Crystal  Symmetry  Case  experiment  Method  Remark  ΔH$_{f}$ [eV atom⁻¹]
Al$_{2}$GaIn$_{3}$Se$_{6}$  -  ultrathin sheet  -  PET-MAD-S 1.6 (machine-learned potential)  -  -0.72
KI  Fm-3m  -  formation enthalpy = -327.9 kJ/mol (298 K)  PBE  -  -1.59
orthorhombic CoGeNiSi  Pmn2$_{1}$  -  -  PBE  doubtful: it includes the strain energy of another functional's geometry  -0.38
tetragonal CuW  P4/nmm  -  -  PET-OMat-S (machine-learned potential)  -  0.33
tetragonal BiMgO$_{6}$Sb  P4$_{2}$nm  -  -  r²SCAN  -  -1.67
C15 LaRu$_{2}$  Fd$\bar{3}$m  -  -  PET-OMat-S (machine-learned potential)  -  -0.09
monoclinic ordered Sn$_{0.5}$Ge$_{2.5}$N$_{4}$  Pm  -  -  PET-OMat-S+D3(BJ) (machine-learned potential)  -  -0.11
Cs3HBr2  P-6m2  -  -  PET-OMat-S (machine-learned potential)  -  -1.29
orthorhombic HfO$_{4}$Si  Fmmm  -  HfO4Si (I41/amd): formation enthalpy = -2050 kJ/mol (powder, 298 K, drop solution calorimetry)  SevenNet-0 (machine-learned potential)  -  -3.05
Sn3PbSeS3  P4/mmm  -  -  PBEsol  -  -0.46
LaTaN2F2  Cmc21  -  -  SevenNet-l3i5 (machine-learned potential)  -  -2.22
Janus PtSSe  -  ultrathin sheet, 1 layer  -  SevenNet-0 (machine-learned potential)  doubtful: it includes the strain energy of another functional's geometry  -0.35